We ran GGA-PBEsol on half-Heusler AuScSn (space group F-43m) and found that its longitudinal speed of sound in a polycrystal is 4.302 km/s, its transverse speed of sound in a polycrystal is 2.333 km/s and its elastic Debye temperature is 276.4 K.
When body-centered cubic vanadium is calculated with GGA-PBEsol, the bulk modulus is 197 GPa. When it is measured, the bulk modulus is 161.9 GPa (298 K).
When AsB2Sb (space group P-4m2) (+1.2% biaxial strain in the (001) plane) is calculated with GGA-PBEsol, the strain normal to the (001) plane is -0.691 %.
When 3C-SiC (space group F-43m) (-1% uniaxial strain along [110]) is calculated with GGA-PBEsol, the hole mass (harmonic mean over directions) is 0.496 m_e, the shear modulus (Hill average) is 188.4 GPa, the Young's modulus (Hill average) is 443.2 GPa, the energy relative to the unstrained cell is 1.575 meV/atom and the uniaxial stress, positive in tension is -4.698 GPa. As measured, unstrained SiC (3C, F-43m) has a hole mass of 0.45 m_e. As measured, unstrained SiC (β, ZnS type, F-43m) has a shear modulus of 168 GPa. As measured, unstrained SiC (β, zincblende, F-43m) has a Young's modulus of 390 GPa (approximate).
We ran GFN1-xTB (tight binding) on cubic boron arsenide (+3% biaxial strain in the (001) plane) and found that its volume is 14 Å³/atom. When unstrained BAs (F-43m) is measured, the volume is 13.63 Å³/atom (diffraction).
When antifluorite sodium selenide (+2% biaxial strain in the (110) plane) is calculated with PET-OMat-S (machine-learned potential), the volume is 28 Å³/atom. In experiments on unstrained Na2Se (Fm-3m), the volume is 26.31 Å³/atom (diffraction).
We ran GGA-PBE on InAlP2 (space group P-4m2) (-0.8% uniaxial strain along [110]) and found that its energy relative to the unstrained cell is 0.356 meV/atom and its uniaxial stress, positive in tension is -0.550 GPa.
When delta-WN (space group P-6m2) (on the lattice of WC) is calculated with optB88-vdW, the density of states within about 0.2 eV of the Fermi level is 0.520 states/eV per atom and the mean Fermi velocity is 6.827 10⁵ m/s.